PET-OMat-S (machine-learned potential) run on GaIr₂Fe₄Si in P4̄m2, No. 115 finished: volume = 13 Å³/atom
PBEsol run on SnMg₂SiN₄ in I4̄, No. 82 finished: volume = 12 Å³/atom
r2SCAN+D3(BJ) run on AlInCl₆ in C2, No. 5, ε_[100] = +1%, uniaxial finished: volume = 24 Å³/atom
PBEsol run on PbFe₅ in P4/mmm, No. 123 finished: volume = 13 Å³/atom
CHGNet 0.3.0 (machine-learned potential) run on CrCu₂GeSe₄ in I4̄2m, No. 121, (001) plane strained biaxially by +1.5% finished: volume = 23 Å³/atom
r²SCAN run on Pt₂Fe in I4₁/amd, No. 141, ferromagnetic finished: volume = 14 Å³/atom
HSE06 run on InSc₂S in R3̄m, No. 166 finished: volume = 21 Å³/atom
HSE06+D3(BJ) run on Mo₂ZrSe₈ in P3̄m1, No. 164 finished: volume = 27 Å³/atom
rev-vdW-DF2 run on LaZrN2 in R-3m, +1.5% biaxial strain in the (0001) plane finished: volume = 15 Å³/atom
LDA run on CdK₂ZnF₆ in P4/mmm, No. 123, pressurized to 3 GPa finished: volume = 14 Å³/atom
PET-OMAD-S (machine-learned potential) run on CrHfN in P4/nmm, No. 129 finished: volume = 12 Å³/atom
PBEsol run on W₂HfN₃ in P2₁/m, No. 11 finished: volume = 10 Å³/atom
PBEsol run on Sn₃Co₂ in P6₃/mmc, No. 194 finished: volume = 18 Å³/atom
HSE06 run on SnPt₂Sc in Cmcm, No. 63 finished: volume = 18 Å³/atom; vs lab value: SnPt2Sc (Fm-3m): volume = 17.28 Å³/atom (diffraction)
PET-OMAD-S (machine-learned potential) run on Ba3Cu6SiGe2 in C2/c finished: volume = 21 Å³/atom
PBEsol run on SnMg₂S₄ in I4̄2m, No. 121, (100) plane strained biaxially by +3.6% finished: volume = 25 Å³/atom